{"compound": "Al3NPSb", "space_group": "Cm, No. 8", "system": "+1% uniaxial strain along [100]", "method": "r²SCAN", "a-axis lattice constant [angstrom]": 12.70, "lattice constant b [angstrom]": 3.688, "c [angstrom]": 5.261, "calculated density [g/cm3]": 3.680, "mean nearest-neighbour (NN) spacing [angstrom]": 2.122, "shortest center-to-vertex distance in the P coordination polyhedron [angstrom]": 2.351}
{"compound": "InSc6N7", "space_group": "R-3m, No. 166", "method": "GGA-PBE", "a-axis lattice constant [angstrom]": 3.215, "c [angstrom]": 54.84, "calculated density [g/cm3]": 4.897, "mean nearest-neighbour (NN) spacing [angstrom]": 2.262}
{"compound": "HfO2", "space_group": "Pca21", "system": "+1.6% uniaxial strain along [010]", "experiment": "unstrained HfO2 (tetragonal, P42/nmc): density = 10.01 g/cm³ (theoretical density)", "method": "GGA-PBEsol", "a-axis lattice constant [angstrom]": 5.179, "lattice constant b [angstrom]": 5.078, "c [angstrom]": 5.002, "calculated density [g/cm3]": 10.63, "mean nearest-neighbour (NN) spacing [angstrom]": 2.064, "shortest center-to-vertex distance in the Hf coordination polyhedron [angstrom]": 2.038}
{"compound": "Sn2N", "space_group": "I41/amd", "method": "GGA-PBEsol", "a-axis lattice constant [angstrom]": 5.043, "c [angstrom]": 8.501, "calculated density [g/cm3]": 7.723, "mean nearest-neighbour (NN) spacing [angstrom]": 2.280}
{"compound": "Zr3Hf", "space_group": "P63/mmc, No. 194", "system": "+0.8% biaxial strain in the (0001) plane", "method": "GGA-PBEsol", "a-axis lattice constant [angstrom]": 6.405, "c [angstrom]": 5.058, "calculated density [g/cm3]": 8.357, "mean nearest-neighbour (NN) spacing [angstrom]": 3.129, "shortest center-to-vertex distance in the Zr coordination polyhedron [angstrom]": 3.129, "maximum distance from Zr to its first-shell neighbors [angstrom]": 3.213}
{"compound": "tetragonal lead(II) titanate", "experiment": "a = 3.903, c = 4.152 Å (tetragonal perovskite), density = 7.999 g/cm³ (tetragonal, single crystal)", "method": "r²SCAN", "a-axis lattice constant [angstrom]": 3.867, "calculated density [g/cm3]": 7.713, "mean nearest-neighbour (NN) spacing [angstrom]": 1.994}
{"compound": "Rb2Mn2NiO4", "space_group": "C2/c", "method": "PBE+U", "a-axis lattice constant [angstrom]": 15.51, "lattice constant b [angstrom]": 6.833, "c [angstrom]": 5.896, "lattice angle β of the conventional cell [degrees]": 101.9}
{"compound": "chromous orthosilicate (Cr2SiO4)", "space_group": "Fddd, No. 70", "system": "+3% uniaxial strain along [001]", "experiment": "Cr2SiO4 (Fddd): a = 5.7, b = 9.585, c = 11.165 Å (diffraction, on the paper's own axes)", "method": "GGA-PBE", "a-axis lattice constant [angstrom]": 5.675, "lattice constant b [angstrom]": 9.829, "c [angstrom]": 11.40, "calculated density [g/cm3]": 4.095, "mean nearest-neighbour (NN) spacing [angstrom]": 1.759, "shortest center-to-vertex distance in the Si coordination polyhedron [angstrom]": 1.651}
{"compound": "Au2Th", "space_group": "P6/mmm, No. 191", "experiment": "a = 4.74, c = 3.402 Å (diffraction)", "method": "r²SCAN", "a-axis lattice constant [angstrom]": 4.776, "c [angstrom]": 3.451, "calculated density [g/cm3]": 15.24, "mean nearest-neighbour (NN) spacing [angstrom]": 2.923, "shortest center-to-vertex distance in the Au coordination polyhedron [angstrom]": 2.758, "maximum distance from Au to its first-shell neighbors [angstrom]": 2.758}
{"compound": "Al4NiCo2Ir", "space_group": "Pmmm, No. 47", "method": "GGA-PBEsol", "a-axis lattice constant [angstrom]": 2.891, "lattice constant b [angstrom]": 5.749, "c [angstrom]": 5.796, "calculated density [g/cm3]": 8.217, "mean nearest-neighbour (NN) spacing [angstrom]": 2.473, "shortest center-to-vertex distance in the Co coordination polyhedron [angstrom]": 2.444}
{"compound": "TlReS4", "space_group": "I41/amd", "system": "at 1 GPa", "method": "GGA-PBE", "a-axis lattice constant [angstrom]": 6.561, "c [angstrom]": 16.52, "calculated density [g/cm3]": 4.846, "mean nearest-neighbour (NN) spacing [angstrom]": 2.337, "shortest center-to-vertex distance in the S coordination polyhedron [angstrom]": 2.151, "maximum distance from S to its first-shell neighbors [angstrom]": 2.151}
{"compound": "HgSr2B2O6", "space_group": "R-3m, No. 166", "system": "-2% biaxial strain in the (0001) plane", "method": "r²SCAN", "a-axis lattice constant [angstrom]": 5.161, "c [angstrom]": 18.40, "calculated density [g/cm3]": 5.792, "mean nearest-neighbour (NN) spacing [angstrom]": 1.695, "shortest center-to-vertex distance in the B coordination polyhedron [angstrom]": 1.376, "maximum distance from B to its first-shell neighbors [angstrom]": 1.376}
{"compound": "Ru2Ba2N3F3", "space_group": "Fmm2, No. 42", "system": "+1.6% uniaxial strain along [100]", "method": "GGA-PBE", "a-axis lattice constant [angstrom]": 7.880, "c [angstrom]": 7.256, "calculated density [g/cm3]": 4.877, "mean nearest-neighbour (NN) spacing [angstrom]": 2.229, "shortest center-to-vertex distance in the Ru coordination polyhedron [angstrom]": 1.742, "maximum distance from Ru to its first-shell neighbors [angstrom]": 1.858}
{"compound": "HfZrCN", "space_group": "R3m", "system": "+1% biaxial strain in the (0001) plane", "method": "GGA-PBE", "a-axis lattice constant [angstrom]": 3.302, "c [angstrom]": 15.95, "calculated density [g/cm3]": 9.783, "mean nearest-neighbour (NN) spacing [angstrom]": 2.312, "shortest center-to-vertex distance in the Hf coordination polyhedron [angstrom]": 2.301, "maximum distance from Hf to its first-shell neighbors [angstrom]": 2.316}
{"compound": "Cu3Se2Te", "space_group": "P3m1, No. 156", "method": "GGA-PBEsol", "a-axis lattice constant [angstrom]": 3.962, "c [angstrom]": 17.91, "calculated density [g/cm3]": 6.498, "mean nearest-neighbour (NN) spacing [angstrom]": 2.423, "shortest center-to-vertex distance in the Te coordination polyhedron [angstrom]": 2.501, "maximum distance from Te to its first-shell neighbors [angstrom]": 2.654}
{"compound": "Ni2Cu5", "space_group": "C2/m", "system": "+3.6% biaxial strain in the (001) plane", "method": "GGA-PBEsol", "a-axis lattice constant [angstrom]": 8.575, "lattice constant b [angstrom]": 2.586, "c [angstrom]": 7.111, "calculated density [g/cm3]": 9.173, "mean nearest-neighbour (NN) spacing [angstrom]": 2.458, "shortest center-to-vertex distance in the Cu coordination polyhedron [angstrom]": 2.455}